According to PBE, Sn2CuAg5 (Pmm2) (under biaxial strain of -3% in the (010) plane) has a density of states within about 0.2 eV of the Fermi level of 0.275 states/eV per atom and a mean in-plane stress, positive in tension of -2.395 GPa. At the PET-OMAD-S (machine-learned potential) level, Al2ScN3 (P3m1) shows a formation energy of -1.5 eV per atom. At the AM05 level, ThAu2 (P6/mmm) (at 3 GPa) shows a volume of 21 Å³ per atom. When ThAu2 (P6/mmm) at ambient pressure is measured, the volume is 22.25 Å³/atom (diffraction). According to PBEsol, ScLa5O9 (P3m1) has a density of 6.465 g/cm³, a mean distance to the nearest neighbour of 2.332 Å, a lattice constant a of 3.844 Å, a lattice constant c of 17.73 Å and a mean distance from the Sc site to its 4 nearest neighbours of 2.182 Å. According to PET-MAD-S 1.6+D3(BJ) (machine-learned potential), GaS (R3m) has a lowest optical phonon at the zone centre (negative if imaginary) of 73.94 cm⁻¹. At the HSE06@PBE level, Mg3Zn5O8 (Pm) (+1% uniaxial strain along [001]) shows a theoretical band gap of 3.4 eV. According to PBE+SOC, CuCo (P-6m2) has a net magnetic moment of 0.8 μB per atom. At the MACE-MPA-0 (machine-learned potential) level, HfCdSb2 (P3m1) shows an elastic constant C11 of 35.69 GPa, an elastic constant C12 of 40.33 GPa, an elastic constant C13 of 19.01 GPa, an elastic constant C33 of 71.95 GPa and an elastic constant C44 of 6.39 GPa. At the revTPSS level, calcite-type InBO3 shows a volume of 11 Å³ per atom. In experiments on it, the volume is 10.36 Å³/atom (296 K, diffraction). According to HSE06, WTiO5 (I4mm) (in the SnWO5 lattice) has a theoretical smallest direct gap of 1.883 eV. According to HSE06@PBE, rhombohedral CsGeCl3 (R3m) (+1.5% uniaxial strain along [1-100]) has a theoretical band gap of 2.8 eV. At the CHGNet 0.3.0 (machine-learned potential) level, Fe (I4/mmm) shows a volume of 11 Å³ per atom. When Fe (Im-3m) is measured, the volume is 11.78 Å³/atom (298 K, diffraction). According to LDA, B2 HgMn has a density of states within about 0.4 eV of the Fermi level of 0.634 states/eV per atom and a largest spin moment on one atom of 3.408 μB. In the lab, HgMn (Pm-3m) shows an ordered moment of 3.7 μB (powder, for Mn, neutron diffraction). At the MACE-MPA-0 (machine-learned potential) level, MoTiSi4 (F222) shows a formation energy of -0.5 eV per atom. At the PBE level, ScY2LaO6 (R3) (remark: doubtful) shows a hole mass (harmonic mean over directions) of 2.016 m_e. According to PBEsol, NiRh4Al5 (P4/m) has a density of states within about 0.2 eV of the Fermi level of 0.405 states/eV per atom.